Computed values

Task: estimate the HSE12+SOC result for La12Sn3Al [P4/mmm].
Answer: calculated E_gap 0.00 eV

Task: estimate the rSCAN result for AgCrZr2 [P4/mmm, no. 123] (+2% (001) biaxial strain, out-of-plane dimension fixed).
Answer: calculated E_gap 0.00 eV

Task: estimate the MN15 result for Xe [Im-3m].
Answer: calculated E_gap 7.84 eV
When Xe (Fm-3m) is measured, the optical gap is 8.37 eV (n=1 exciton in vacuum-ultraviolet absorption).

Task: estimate the B3PW91 result for Ga8Te5Se3 [Pm, no. 6] (ordered Pm structure with 47% unlike-atom pairs) (remark: doubtful: the result may owe much to the strain of another method's geometry).
Answer: calculated E_gap 1.51 eV

Task: estimate the LDA result for IrCu2Al4 [Cmmm] (at 6 GPa).
Answer: calculated E_gap 0.00 eV

Q: What does r²SCAN+D3(BJ)-ATM give for Mg2Cd2TeSe3 [Cm]?
A: The calculated E_gap is 1.84 eV.

Task: estimate the LDA result for C5FeO5 [C2/c, no. 15] (at 1 GPa).
Answer: calculated E_gap 3.52 eV

Q: What does HSE06 give for TaRhNi4 [F-43m] (-2% biaxial strain in the (111) plane)?
A: The calculated E_gap is 0.00 eV.

Task: estimate the LDA (VWN) result for HfGeO4 [I4_1/a, no. 88] (biaxially strained by +2.4% in the (110) plane).
Answer: calculated E_gap 3.96 eV

Task: estimate the DD-r²SCANH result for TaAlPb2O6 [P4/mmm, no. 123] (ordered P4/mmm structure with 67% unlike-atom pairs).
Answer: calculated E_gap 3.37 eV

Task: estimate the GW (G0W0 from HSE06) result for ZnMgS2 [P3m1, no. 156].
Answer: calculated E_gap 4.50 eV

Q: What does HSE06 give for Cu7Ag2 [P-31m] (+1.5% shear strain between [0001] and [1-100])?
A: The calculated E_gap is 0.00 eV.

Q: What does HSE06 give for YSc2S [R-3m, no. 166]?
A: The calculated E_gap is 0.00 eV.

Q: What does HSE06 give for CuBr3 [R-3m, no. 166]?
A: The calculated E_gap is 0.47 eV.

Task: estimate the HSE06+D3(BJ) result for C32H30O8S2 [P-1] (at 1.5 GPa).
Answer: calculated E_gap 1.17 eV

Q: What does HSE06 give for Zr4MgN5 [Immm, no. 71] (biaxially strained by +1.5% in the (001) plane)?
A: The calculated E_gap is 0.00 eV.

Task: estimate the PBEsol result for Co12Mo2WTa [P-6m2, no. 187].
Answer: calculated E_gap 0.00 eV

Q: What does rSCAN give for AlZnPd2Sr [I-4m2, no. 119]?
A: The calculated E_gap is 0.00 eV.

Task: estimate the r2SCAN result for Zn3Sn3Se2Te4 [C2/m].
Answer: calculated E_gap 0.00 eV

Q: What does DD-PBE0 give for C34H22S4 [C2/m] (at 1.5 GPa) (remark: doubtful: the k-mesh, or the interpolation on it, may be too coarse)?
A: The calculated E_gap is 1.47 eV.

Task: estimate the HSE12s result for huntite-type Al3YB4O12 (at 12 GPa).
Answer: calculated E_gap 7.92 eV
As measured, Al3YB4O12 (R32) at ambient pressure has an optical gap of 7.29 eV (vacuum-ultraviolet transmission cutoff).

Q: What does r²SCANh give for SbNO [I2_12_12_1, no. 24] (-1.5% [001] uniaxial strain)?
A: The calculated E_gap is 2.39 eV.

Q: What does HSE06 give for InScYN3 [Imm2, no. 44] (-1.5% [001] uniaxial strain)?
A: The calculated E_gap is 2.30 eV.

Q: What does HSE06 give for Lu2La2SiGeO [I4mm, no. 107]?
A: The calculated E_gap is 0.00 eV.